[r2SCAN meta-GGA] monoclinic NaH5P2O6 (Cc): bulk elastic modulus = 31 GPa
[r2SCAN meta-GGA] Ni3In (Pm-3m): bulk elastic modulus = 173 GPa
[r2SCAN+U] Co(NO3)2·2H2O (P21/c): bulk elastic modulus = 17 GPa
[r2SCAN+rVV10] monoclinic Cu(C4H4N2)(NO3)2·2H2O (C2/c): bulk elastic modulus = 29 GPa
[r2SCAN+rVV10] tetragonal Ga4SnSb2Se (I-42m): bulk elastic modulus = 53 GPa
[r2SCAN meta-GGA] tetragonal NdFe2Ge2 (I4/mmm): bulk elastic modulus = 107 GPa
[r2SCAN meta-GGA] tetragonal Sc2FeRh5B2 (P4/mbm): bulk elastic modulus = 213 GPa
[r2SCAN meta-GGA] hexagonal Th3PbC2 (P63/mmc): bulk elastic modulus = 101 GPa
[r2SCAN meta-GGA] monoclinic yttrium(III) oxide: bulk elastic modulus = 154 GPa; vs experimental value: bulk modulus = 155 GPa (powder, pressure-volume equation of state)
[r2SCAN meta-GGA] SrIr3Ge2 (P6/mmm): bulk elastic modulus = 174 GPa
[r2SCAN+rVV10] hexagonal Te2Se (P63mc): bulk elastic modulus = 28 GPa
[r2SCAN+U] triclinic LiMo8O12(PO4)8 (P-1): bulk elastic modulus = 55 GPa
[r2SCAN meta-GGA] tetragonal ScMgCo4B4 (P4/mmm): bulk elastic modulus = 188 GPa
[r2SCAN+rVV10] CdIn4As4Se (R3m): bulk elastic modulus = 59 GPa
[r2SCAN+U] triclinic ordered Hf0.5Ti0.5O2 (P-1): bulk elastic modulus = 188 GPa; vs experimental value: Hf0.5Ti0.5O2 (columbite-type (alpha-PbO2), disordered cations, Pbcn): bulk modulus = 147 GPa (ceramic, 300 K, high-pressure x-ray diffraction)
[r2SCAN+U] monoclinic Ti2TaO6 (C2/m): bulk elastic modulus = 246 GPa
[r2SCAN meta-GGA] monoclinic Ti4Ta2C5 (C2/m): bulk elastic modulus = 231 GPa
[r2SCAN meta-GGA] monoclinic AgAuO2 (P21/c): bulk elastic modulus = 79 GPa
[r2SCAN+U] cubic ZnMo2O4 (Fd-3m): bulk elastic modulus = 170 GPa
[r2SCAN meta-GGA] Cu4MnSe4 (R-3m): bulk elastic modulus = 31 GPa
[r2SCAN+rVV10] tetragonal ordered GaSb0.5As0.5 (I-42d): bulk elastic modulus = 64 GPa
[r2SCAN+rVV10] orthorhombic BaLu2O4 (Pnma): bulk elastic modulus = 139 GPa
[r2SCAN meta-GGA] tetragonal CuHgSe2 (I-42d): bulk elastic modulus = 62 GPa
[r2SCAN meta-GGA] NbSiO4 (I41/amd): bulk elastic modulus = 218 GPa